DFT results

Compound	Symmetry	Method	Volume [Å³ per atom]	measured
Sc2CrAl3	R-3m, #166	r2SCAN	17.9	-
Hf6NiRh5	Immm, #71	r2SCAN	17.0	-
MgHfV2O6	P1	r2SCAN+U	10.8	-
Hf2ZrSe6	C2/m, #12	r2SCAN+rVV10	26.0	-
Sc6Pt5Ge	P2/m, #10	r2SCAN	17.9	-
CaMg4Ag	Pmma, #51	r2SCAN	24.5	-
CsCoF4	P-1, #2	r2SCAN+U	17.8	CsCoF4 (I-4c2): volume = 16.57 Å³/atom (diffraction)
VMo5Al2	P-4m2, #115	r2SCAN	14.9	-
Sc4IrBi	P2_1/m, #11	r2SCAN	22.2	-
Sr2CaGeN	P4/mmm	r2SCAN+rVV10	25.3	-
In4Ga3Sn	Pc, #7	r2SCAN	23.9	-
CsRbGa2As2O7	Imm2, #44	r2SCAN	19.0	-
FeHCl4	P2_1/m, #11	r2SCAN+U+rVV10	25.2	-
V2Ni2Rh	C2/m, #12	r2SCAN	12.2	-
Ba2AgPuO6	C2/m, #12	r2SCAN+U	16.0	-
CsKGeS3	C2/m, #12	r2SCAN+rVV10	30.2	-
Nb2CoIrSn2	Pm, #6	r2SCAN	18.7	-
Rh3GeB	P4/mbm, #127	r2SCAN	13.0	-
Mn2GaGe	I4mm, #107	r2SCAN	15.7	-
Pd2GaAl8	C2/m	r2SCAN	16.0	-
ScZr2In3	Cmmm, #65	r2SCAN	22.1	-
Na2Se·5H2O	Cmcm, #63	r2SCAN+rVV10	10.0	-
copper germanide	P6_3/mmc, #194	r2SCAN	12.4	-
La3NiAl3Ge2	P-62m, #189	r2SCAN	22.3	-